DFT results

crystal & symmetry & case & experimental value & method & remark & result \\
\hline
Al1 P1 S4 & P222 & - & - & MS-PBEl & doubtful: it includes the strain energy of another functional's geometry & energy of formation -0.61 eV per atom \\
B20 NiSi & P2$_{1}$3 & under uniaxial strain of -2.4% in the [001] direction & NiSi (Pnma): highest zone-centre phonon 398 cm⁻¹ (film, Raman scattering at room temperature) & DFT-r2SCAN & without LO-TO splitting & top optical phonon 399 cm⁻¹ \\
SrZrO2Se & P4mm & - & - & DFT-PBEsol & without LO-TO splitting & top optical phonon 483 cm⁻¹ \\
In1 O6 Sn1 Sr1 Y1 & R3 & - & - & r2SCAN+D3(BJ)-ATM & - & lowest optical phonon at the zone centre (negative if imaginary) 109.6 cm⁻¹; mean electronic relative permittivity 3.914; long-wavelength refractive index (mean over directions) 1.978; birefringence (extraordinary less ordinary index) -0.061 \\
VFe4Pd & F-43m & - & - & DFT-PBEsol & doubtful & density of states within about 0.2 eV of the Fermi level 0.913 states/eV per atom; spin polarisation near the Fermi level 1.92 %; shear modulus (Hill average) 117.0 GPa; Young's modulus (Hill average) 294.6 GPa; elastic constant C11 333.9 GPa; elastic constant C12 138.1 GPa \\
As1 K3 Na6 P2 & Immm & - & - & DFT-r2SCAN & - & volume 23.6 Å³ per atom \\
Al1 Na1 O6 Pb2 & R3 & - & - & DFT (LDA) & - & calculated band gap 0.70 eV \\
Bi4P2S3 & P-3m1 & - & - & DFT (LDA) & doubtful & hole mass (harmonic mean over directions) 0.268 m_e \\